First-principles data

According to HSE06, ordered Sn0.6Si0.4 (space group Imm2) (uniaxial strain ∥ [010]: +1%) has a volume of 29 Å^3/atom.
When LaN (Fm-3m) is measured, the volume is 18.30 Å³/atom (diffraction). According to r²SCAN-L, zinc-blende LaN has a volume of 22 Å^3/atom.
According to PBEsol, CdThF6 (space group Fm-3m) has a volume of 22 Å^3/atom.
In experiments on RhSn2 (I4/mcm), the volume is 19.37 Å³/atom (diffraction). At the TM level, RhSn2 (space group I4/mcm) shows a volume of 19 Å^3/atom.
At the HSE06 level, TaPt5 (space group C2/m) shows a volume of 15 Å^3/atom.
At the PBEsol level, HfZrGe2O8 (space group I-4m2) (+1.6% biaxial strain in the (100) plane) shows a volume of 12 Å^3/atom.
At the r²SCAN level, CdZn3Hg2S5Se (space group Cm) shows a volume of 23 Å^3/atom.
In experiments on AgGaSe2 (I-42d), the volume is 24.26 Å³/atom (diffraction). According to GAM, chalcopyrite AgGaSe2 has a volume of 28 Å^3/atom.
According to PBEsol, K2ScInO4 (space group P2/m) has a volume of 14 Å^3/atom.
At the SevenNet-0 (machine-learned potential) level, BeZnCd2S4 (space group P-42m) shows a volume of 21 Å^3/atom.
According to WC, Cd4HgSeTe4 (space group R3m) has a volume of 33 Å^3/atom.
According to r²SCAN, HfVCN (space group P-6m2) has a volume of 10 Å^3/atom.
According to r²SCAN, Ta3Pd (space group Pm-3n) has a volume of 17 Å^3/atom.
At the HSE06 level, TaWMo4 (space group Cmmm) ((010) biaxial strain, ε = -2%) shows a volume of 15 Å^3/atom.
At the HSE06 level, Al3PAsSb (space group Cm) (at 1.5 GPa) shows a volume of 23 Å^3/atom.
According to PBEsol, Ca2Bi2AlBO8 (space group Cm) has a volume of 14 Å^3/atom.
Experimentally, ScNiSn (Pnma) has a volume of 18.03 Å³/atom (diffraction). At the mBEEF level, ScNiSn (space group F-43m) shows a volume of 19 Å^3/atom.
In experiments on TlNO3 (Pnma), the volume is 15.61 Å³/atom (300 K, diffraction). At the PBEsol level, TlNO3 (space group R3m) (remark: doubtful) shows a volume of 17 Å^3/atom.
At the PET-OMat-S (machine-learned potential) level, RbMgTlF4 (space group I4mm) ((001) biaxial strain, ε = -1.2%) shows a volume of 17 Å^3/atom.
At the r²SCAN level, ScBS3 (space group C2/m) shows a volume of 17 Å^3/atom.
At the r²SCAN level, BaSr2Pd6Sn3 (space group C2/m) shows a volume of 25 Å^3/atom.
At the HSE06 level, SrCa3Ni4C4 (space group I-42m) shows a volume of 16 Å^3/atom.
At the PBEsol level, KCdSbCl6 (space group P312) ((0001) biaxial strain, ε = -2%) shows a volume of 30 Å^3/atom.
At the LDA level, Cd4SSe3 (space group R3m) shows a volume of 27 Å^3/atom.
When unstrained WS2 (R3m) is measured, the volume is 17.74 Å³/atom (diffraction). According to optB88-vdW, rhombohedral WS2 (uniaxial strain ∥ [1-100]: -2.4%) has a volume of 18 Å^3/atom.
As measured, unstrained NaF (Fm-3m) has a volume of 12.44 Å³/atom (303 K, diffraction). At the PET-OMat-S+D3(BJ) (machine-learned potential) level, rock-salt NaF (space group Fm-3m) ((111) biaxial strain, ε = -1.5%) shows a volume of 12 Å^3/atom.
According to HISS, Ba6Sn2PbGe3 (space group C2) has a volume of 37 Å^3/atom.
According to TPSS, MgHg3Se3Te (space group Pmm2) has a volume of 31 Å^3/atom.
At the HSE06 level, Cu2CdSiSeTe3 (space group Cm) (uniaxial strain ∥ [100]: -2%) shows a volume of 27 Å^3/atom.
At the r²SCAN+D3(BJ) level, Ti2HfIn (space group Cmmm) shows a volume of 19 Å^3/atom.
At the r²SCAN level, Sc2O2Se (space group P-3m1) shows a volume of 14 Å^3/atom.
According to PBEsol, VMoP2 (space group Pmm2) (superlattice with 3/3 periodicity) has a volume of 14 Å^3/atom.